Calculated properties

| Formula | Symmetry | Case | Method | Remark | Computed smallest direct gap [eV] | lab value |
|---|---|---|---|---|---|---|
| TiGe3O6 | P4/mmm | - | DFT (PBEsol) | - | 1.872 | - |
| rock-salt tin monosulfide | No. 225 | - | DFT (PBEsol) | doubtful: the gap is so narrow that the bands may be crossed or inverted | 0.016 | SnS (alpha-SnS, orthorhombic Pnma): smallest direct gap = 1.3 eV (single crystal, 300 K, spectroscopic ellipsometry) |
| trigonal CaCd$_2$As$_2$ | No. 164 | ε$_{biax}$ = -1.5% in the (0001) plane | GW (G0W0 from PBE) | - | 0.643 | - |
| trigonal YScAlN$_3$ | No. 156 | (0001) plane strained biaxially by +1.5%, remaining dimensions unchanged | r2SCAN0 | - | 3.723 | - |
| tetragonal lead titanate | No. 99 | - | r2SCANh | - | 3.925 | - |
| orthorhombic ordered CsPbBr$_{1.5}$I$_{1.5}$ | No. 65 | - | PBE0@PBE | - | 2.481 | CsPbBr1.5I1.5 (alloy, Pnma): band gap = 2.17 eV (film, 295 K, optical absorption) |
| B20 cobalt monosilicide | - | ε$_{biax}$ = -2% in the (001) plane | PBEsol0 | - | 0.857 | - |
| rhombohedral TiSiC$_2$ | No. 160 | -2% [0001] uniaxial strain | DFT (PBEsol) | - | 1.400 | - |
| trigonal YGaP$_2$ | No. 156 | - | PBE0@PBE | - | 2.424 | - |
| trigonal ScInGa$_2$O$_6$ | No. 164 | +4.5% [0001]/[1-100] shear strain | DFT-LDA | - | 1.903 | - |
| tetragonal Pb$_2$AlNbO$_6$ | No. 123 | uniaxially strained by +3% along [110], zero transverse strain | HSE06@PBE | - | 2.477 | - |
| trigonal ordered In$_{0.25}$Ga$_{0.75}$P | No. 156 | using the InGa$_3$As$_4$ cell parameters | r2SCAN meta-GGA | - | 0.773 | - |
| zinc-blende gallium antimonide | No. 216 | +2% [110] uniaxial strain | B3LYP | - | 0.605 | unstrained GaSb (F-43m): band gap = 0.68 eV (300 K) |
| ZrHfS4 | Pmmn | - | HSE06@PBE | - | 1.736 | - |
| spinel magnesium cobaltite | - | initial structure: Fd-3m | WC | - | 0.658 | - |
| monoclinic HfGe$_2$SiO$_8$ | No. 12 | - | HSE06 hybrid DFT | - | 4.366 | - |
| hexagonal SnZnSSe | No. 187 | 4 GPa | DFT-LDA | doubtful: the gap is so narrow that the bands may be crossed or inverted | 0.324 | - |
| orthorhombic ordered In$_{0.8}$Ga$_{0.2}$P | No. 44 | - | HSE06@PBE | - | 1.394 | In0.8Ga0.2P (alloy, F-43m): band gap = 1.54 eV (single crystal, 300 K, direct, absorption) |
| NiAs-type magnesium telluride | No. 194 | ε$_{biax}$ = +1% in the (10-10) plane | BLYP | - | 1.556 | unstrained MgTe (F-43m): band gap = 3.6 eV |
| monoclinic zirconium tetrabromide | No. 13 | ε$_{biax}$ = +3% in the (001) plane | GLLB-SC | - | 4.821 | - |
| GeF2 | P212121 | -0.5% biaxial strain in the (100) plane | HSE06@PBE | - | 5.598 | - |
| Ga4Se3S | - | sheet, +1% biaxial strain in its plane | SCAN | - | 2.478 | - |
| wurtzite gallium arsenide | - | - | GW (G0W0 from PBE) | - | 0.947 | GaAs (cubic, F-43m): band gap = 1.35 eV |
| cubic ordered Rb$_{0.5}$Li$_{0.5}$TaO$_3$ | No. 225 | - | DFT (PBEsol) | - | 2.127 | - |
| monoclinic ordered Sc$_{0.625}$Al$_{0.375}$N | No. 10 | Pm chemical order, 54% hetero-pairs | TPSS | - | 0.517 | - |
| monoclinic ordered SnS$_{0.25}$Se$_{0.75}$ | No. 6 | - | rev-vdW-DF2 | - | 0.755 | SnS0.25Se0.75 (alloy, Pnma): band gap = 0.94 eV (300 K) |
| ScInN2 | P4/mmm | - | DFT-LDA | - | 0.977 | - |
| orthorhombic ordered Mg$_{0.25}$Cd$_{0.5}$Zn$_{0.25}$O | No. 47 | 3 GPa | HSE06 hybrid DFT | - | 1.503 | - |
| orthorhombic ordered BaCd$_{0.5}$Hg$_{0.5}$S$_2$ | No. 31 | - | HSE06@PBE | - | 2.396 | - |
| tetragonal Cs$_2$PbSnBr$_6$ | No. 123 | - | AM05 | - | 1.058 | - |
| monoclinic PbGe$_2$SiS$_5$ | No. 8 | using the PbGe$_2$SiSe$_5$ cell parameters | PBE0@PBE | - | 2.587 | - |
| orthorhombic HgTiO$_2$Cl$_2$ | No. 25 | - | vdW-DF-cx | - | 2.027 | - |